Calculated properties

* CuPt-ordered InGaAs₂ (R3m): WC (remark: doubtful: it includes the strain energy of another functional's geometry) ΔE relative to P3m1 -9.84 meV atom⁻¹
* chalcopyrite CdGeP₂ (I-42d): r2SCAN+SOC cell volume per atom 22 Å³ per atom [lab value: volume 22.15 Å³/atom (diffraction)]
* Zn2Y2Cu2As3P (Cm), +2% biaxial strain in the (001) plane, other dimensions held: GGA-PBEsol lowest zone-centre optic mode frequency (negative when imaginary) 59.75 cm-1
* In₂AlP₃ (P6₃mc): r²SCAN lowest zone-centre optic mode frequency (negative when imaginary) 38.03 cm-1, isotropic average of the lattice thermal conductivity tensor at 300 K 34.37 W m-1 K-1, phonon thermal conductivity perpendicular to the c-axis at 300 K 38.98 W m-1 K-1, phonon thermal conductivity along the c-axis at 300 K 25.16 W m-1 K-1, mean κ_lat of the monoisotopic crystal at T = 300 K 34.51 W m-1 K-1
* MgCuZn (Pm): PET-MAD-S 1.6 (machine-learned potential) (remark: doubtful) cell volume per atom 15 Å³ per atom
* ScGaAlN₃ (Imm2), uniaxial [010] strain of -1.5%: PET-OMat-S (machine-learned potential) cell volume per atom 10 Å³ per atom
* PbRuTeO₆ (P312): GGA-PBEsol largest single-site spin moment (m_max) 1.181 μ_B
* AlIrF₆ (R-3): vdW-DF-C09 G_VRH 46.61 GPa, Hill-averaged Young's modulus 116.2 GPa, maximum zone-centre vibrational frequency of the computational cell 635.5 cm-1, E_mix (ref. IrF₃ and AlF₃, both R-3c) 59.62 meV atom⁻¹, Poisson's ratio νH in the Hill approximation 0.247, polycrystalline longitudinal sound velocity 4.660 km/s
* CaZn₂O₃ (P31m): GGA-PBEsol G_VRH 27.66 GPa, Hill-averaged Young's modulus 76.77 GPa, elastic tensor component C11 155.0 GPa, elastic tensor component C12 97.92 GPa, elastic tensor component C13 95.01 GPa
* AuMg₄ (I4/mmm): HISS theoretical energy band gap 0.0 eV
* In₄P₂AsSb (R3m): GGA-PBEsol theoretical energy band gap 0.0 eV
* Ta3Ti2CN4 (P3m1): DFT-LDA theoretical energy band gap 0.0 eV
* scheelite-type BaMoO4 (I41/a), +1.5% biaxial strain in the (001) plane: PET-OMat-S (machine-learned potential) cell volume per atom 18 Å³ per atom [lab value: unstrained BaMoO4 (I41/a): volume 16.67 Å³/atom (298 K, diffraction)]
* Re₉CN₂ (P-62m): r²SCAN formation enthalpy -0.1 eV atom⁻¹
* GaAlN₂ (P4/nmm), external pressure of 10 GPa: HSE theoretical Eg (direct) 4.001 eV
* In₅As₄Sb (R3m): PET-OMAD-S (machine-learned potential) G_VRH 23.01 GPa, Hill-averaged Young's modulus 59.69 GPa, elastic tensor component C11 83.83 GPa, elastic tensor component C12 33.00 GPa, elastic tensor component C13 28.77 GPa, elastic tensor component C33 92.81 GPa